At the LDA level, P in I4/mmm shows a cell volume per atom of 14.7 Å^3/atom. In experiments on P (Cmce), the volume is 19.03 Å³/atom (293 K, diffraction).
According to r2SCAN, InHf3P in Cmcm (uniaxial strain ε = +0.8% along [010]) has a cell volume per atom of 20.8 Å^3/atom.
According to r2SCAN, InGa3As2Bi2 in Pmm2 has a calculated band gap of 0.00 eV.
At the r2SCAN level, MnNa2S2 in Ibam (remark: not the ground state; without LO-TO splitting) shows a highest Γ-point phonon frequency of 330 cm-1.
At the r2SCAN level, Fe2K6O5 in Cm (uniaxial strain ε = +1.6% along [001]) shows a maximum spin magnetic moment on a single atom of 3.453 μB, a strain energy of 0.395 meV per atom and a uniaxial stress (tension positive) of 0.477 GPa.
At the SCAN+rVV10 level, ReMoNb2Se8 in P3m1 (ε_biax = -3% in the (0001) plane) shows an electronic density of states near the Fermi level (within about 0.4 eV) of 0.544 states/eV per atom, a strain energy of 26.77 meV per atom and an average in-plane stress (tensile positive) of -6.249 GPa.
At the r²SCAN+rVV10 level, WRu2Co in Pmm2 shows an electronic density of states near the Fermi level (within about 0.2 eV) of 0.749 states/eV per atom.
At the rVV10 level, C6H16Cu2N2O12 in P-1 (at 1.5 GPa) shows a calculated band gap of 0.44 eV.
At the HSE06 level, NaYGe2S4 in P2/m shows a volumetric mass density of 3.791 g/cm³, a ⟨d_NN⟩ of 2.719 Å, an a of 6.709 Å, a lattice parameter b of 3.905 Å, a lattice constant c of 6.794 Å and a cell angle beta (conventional cell) of 108.5 degrees.
According to PBEsol, CoPt2Zn in P4mm has a cell volume per atom of 13.4 Å^3/atom.
At the HSE06 level, Zn3Ag7 in C2/m shows an electronic density of states near the Fermi level (within about 0.2 eV) of 0.228 states/eV per atom.
At the rev-vdW-DF2 level, InNb3 in Pm-3n shows an electronic density of states near the Fermi level (within about 0.2 eV) of 1.597 states/eV per atom.
At the HSE06 level, CdGa4P4S in R3m (+0.75% biaxial strain in the (10-10) plane) shows a calculated band gap of 2.29 eV.
At the rev-vdW-DF2 level, NiTeBr in C2/m shows a cell volume per atom of 22.5 Å^3/atom.
At the SevenNet-l3i5 (machine-learned potential) level, PdFe5Cr in R3m shows a bulk modulus of 207 GPa.
At the TASK level, C8H12 in C2/c (remark: doubtful) shows a harmonic mean of the directional hole effective masses of 4.912 m0.
At the PET-MAD-S 1.6 (machine-learned potential) level, Al4NP2As in P3m1 shows a lowest zone-center optical phonon frequency (negative if imaginary) of 77.76 cm-1.
According to AM05, K6OSe2 in P-3m1 (+4.5% shear deformation between [1-100] and [0001]) has a calculated band gap of 1.66 eV.
At the rVV10 level, C4H8N10S8 in P-1 (remark: doubtful) shows an effective mass of electrons of 1.78 m0.
At the LDA level, C4H6S in C2/c shows a formation energy of 0.00 eV/atom.
At the LDA level, Sn2Sb2Te3S2 in Cm shows a cell volume per atom of 29.0 Å^3/atom.
According to r2SCAN, Pt3Zr2 in Cmcm has a calculated band gap of 0.00 eV.
At the r2SCAN level, rhombohedral FeBiO3 (+1.8% shear deformation between [0001] and [11-20]) (remark: doubtful) shows a harmonic mean of the directional hole effective masses of 1.503 m0.
At the PBEsol level, LiCaLuF6 in P3 shows a lowest zone-center optical phonon frequency (negative if imaginary) of 135.5 cm-1.